DFT results

crystal & symmetry & system & theory & remark & result & observed \\
\hline
SnNiPF & P4/mmm & at 12 GPa & TPSS & - & density of states within about 0.2 eV of the Fermi level 0.813 states/eV per atom; mean Fermi velocity 2.627 10⁵ m/s; spin polarisation near the Fermi level -78.41 %; largest spin moment on one atom 0.663 μB & - \\
Mo3Fe3SnGe (molybdenum iron tin germanide) & Pm & - & r²SCAN & - & density of states within about 0.2 eV of the Fermi level 0.554 states/eV per atom; spin polarisation near the Fermi level 1.19 %; largest spin moment on one atom 2.669 μB & - \\
ZnMnSeTe & R-3m & constrained to the CdMnSeTe lattice & DFT-LDA & - & density of states within about 0.2 eV of the Fermi level 0.482 states/eV per atom; spin polarisation near the Fermi level -1.71 %; largest spin moment on one atom 3.877 μB & - \\
cubic Laves phase yttrium dialuminide & - & at 2 GPa & WC & - & density of states within about 0.2 eV of the Fermi level 0.619 states/eV per atom & - \\
ordered Ta0.25Nb0.75C & Pm & constrained to the TaNb3N4 lattice & GGA-PBE & - & density of states within about 0.2 eV of the Fermi level 0.584 states/eV per atom & - \\
L10 FePt & P4/mmm & at 10 GPa & vdW-DF2 & - & density of states within about 0.2 eV of the Fermi level 0.608 states/eV per atom; mean Fermi velocity 5.400 10⁵ m/s; spin polarisation near the Fermi level -40.16 %; largest spin moment on one atom 2.893 μB & FePt (P4/mmm): ordered moment = 2.8 μB (for Fe, by neutron diffraction, on a bulk sample) \\
HfRhGe (hafnium rhodium germanide) & P-62m & at 8 GPa & GGA-PBE & - & density of states within about 0.2 eV of the Fermi level 0.617 states/eV per atom & - \\
lanthanum cobaltate & Imma & -3% equibiaxial strain in (010) & GGA-PBE & - & density of states within about 0.2 eV of the Fermi level 0.487 states/eV per atom; spin polarisation near the Fermi level -35.12 %; largest spin moment on one atom 0.405 μB & - \\
NiGe & F-43m & - & GGA-PBE & - & density of states within about 0.2 eV of the Fermi level 0.545 states/eV per atom; mean Fermi velocity 7.597 10⁵ m/s; energy relative to the Pm-3m structure 337.3 meV/atom & - \\
PtRhAl2 & P4/mmm & at 12 GPa & GGA-PBE & - & density of states within about 0.2 eV of the Fermi level 0.388 states/eV per atom & - \\
VSnS4 (vanadium tin sulfide) & P2/m & - & GGA-PBE & - & density of states within about 0.2 eV of the Fermi level 0.454 states/eV per atom; spin polarisation near the Fermi level 63.29 %; largest spin moment on one atom 0.822 μB & - \\
KCu4Se3 (potassium copper selenide) & P4/mmm & -1.2% strain applied along the [100] axis & r²SCAN & - & density of states within about 0.2 eV of the Fermi level 0.409 states/eV per atom; energy relative to the unstrained cell 0.629 meV/atom; uniaxial stress, positive in tension -0.762 GPa & - \\
TiTa & Pm-3m & - & GGA-PBEsol & - & density of states within about 0.2 eV of the Fermi level 1.960 states/eV per atom; mean Fermi velocity 3.833 10⁵ m/s; energy relative to the P-3m1 structure -52.74 meV/atom & - \\
gold & - & at 7.5 GPa & r²SCAN & - & density of states within about 0.2 eV of the Fermi level 0.263 states/eV per atom; mean Fermi velocity 14.41 10⁵ m/s & - \\
Nb2S3Se & - & sheet & GFN1-xTB (tight binding) & - & density of states within about 0.2 eV of the Fermi level 1.418 states/eV per atom & - \\
Ti2CS2 & I4/mmm & constrained to the Hf2CS2 lattice & GGA-PBE & doubtful & density of states within about 0.2 eV of the Fermi level 0.375 states/eV per atom & - \\
rock-salt CdTe & Fm-3m & on the lattice of HgTe & r²SCAN & - & density of states within about 0.2 eV of the Fermi level 0.339 states/eV per atom; mean Fermi velocity 5.083 10⁵ m/s; shear modulus (Hill average) 22.24 GPa; Young's modulus (Hill average) 58.55 GPa; elastic constant C11 89.41 GPa; elastic constant C12 34.87 GPa & unstrained CdTe (F-43m): shear modulus = 14.2 GPa, Young's modulus = 36.5 GPa (polycrystal, 298 K, hot-pressed Irtran) \\
L10 AuCu & P4/mmm & - & r²SCAN+D4 & - & density of states within about 0.2 eV of the Fermi level 0.296 states/eV per atom; mean Fermi velocity 11.92 10⁵ m/s & - \\
Ni-Cu-In compound NiCuIn4 & I422 & - & GGA-PBEsol & doubtful: the k-mesh, or the interpolation on it, may be too coarse & density of states within about 0.2 eV of the Fermi level 0.474 states/eV per atom & - \\
CdI2-type FeBr2 & P-3m1 & on the lattice of CoBr2 & DFT-LDA & - & density of states within about 0.2 eV of the Fermi level 1.034 states/eV per atom; mean Fermi velocity 1.067 10⁵ m/s; spin polarisation near the Fermi level -100 %; largest spin moment on one atom 3.450 μB & unstrained FeBr2 (CdI2 type, P-3m1): ordered moment = 4.4 μB (for Fe, extrapolated to 0 K) \\
A15 Mo3Ga & - & - & WC & - & density of states within about 0.2 eV of the Fermi level 0.447 states/eV per atom & - \\
CsCl-type LiHg & Pm-3m & - & GGA-PBE & - & density of states within about 0.2 eV of the Fermi level 0.316 states/eV per atom; mean Fermi velocity 11.49 10⁵ m/s & - \\
D0a MoNi3 & - & +0.75% [010]/[001] shear strain & GGA-PBE & - & density of states within about 0.2 eV of the Fermi level 0.786 states/eV per atom & - \\
HfZrN (hafnium zirconium nitride) & Cmmm & constrained to the HfTiN lattice & r²SCAN & - & density of states within about 0.2 eV of the Fermi level 0.415 states/eV per atom & - \\
hafnium silicon telluride & P4/nmm & - & r²SCAN & doubtful & density of states within about 0.2 eV of the Fermi level 0.119 states/eV per atom & - \\
MnSSe & - & sheet & GGA-PBEsol & - & density of states within about 0.2 eV of the Fermi level 0.435 states/eV per atom; spin polarisation near the Fermi level -37.14 %; largest spin moment on one atom 2.550 μB & - \\
NiAl2B6 (nickel aluminum boride) & R-3m & - & r²SCAN & - & density of states within about 0.2 eV of the Fermi level 0.265 states/eV per atom & - \\
KTiOSe & Pmm2 & -1.5% equibiaxial strain in (100) & GGA-PBEsol & - & density of states within about 0.2 eV of the Fermi level 0.499 states/eV per atom; mean Fermi velocity 1.852 10⁵ m/s; spin polarisation near the Fermi level 95.31 %; largest spin moment on one atom 0.565 μB; mean in-plane stress, positive in tension -1.435 GPa & - \\
KLaHfFeO6 & F-43m & - & vdW-DF-C09 & - & density of states within about 0.2 eV of the Fermi level 0.333 states/eV per atom; spin polarisation near the Fermi level -100 %; largest spin moment on one atom 1.608 μB & - \\
L10 CoNi & P4/mmm & - & rev-vdW-DF2 & - & density of states within about 0.2 eV of the Fermi level 1.134 states/eV per atom; mean Fermi velocity 3.284 10⁵ m/s; spin polarisation near the Fermi level -73.62 %; largest spin moment on one atom 1.646 μB & CoNi (Fm-3m): ordered moment = 1.8 μB (for Co, neutron diffraction) \\
Li-Pd-Cd-In compound Li4PdCdIn2 & R3m & - & LAK & - & density of states within about 0.2 eV of the Fermi level 0.322 states/eV per atom & - \\
Ti-Ta-Co compound TiTaCo6 & P4/mmm & +3.6% strain applied along the [100] axis & RPBE & - & density of states within about 0.2 eV of the Fermi level 1.219 states/eV per atom; energy relative to the unstrained cell 9.847 meV/atom; uniaxial stress, positive in tension 7.508 GPa & - \\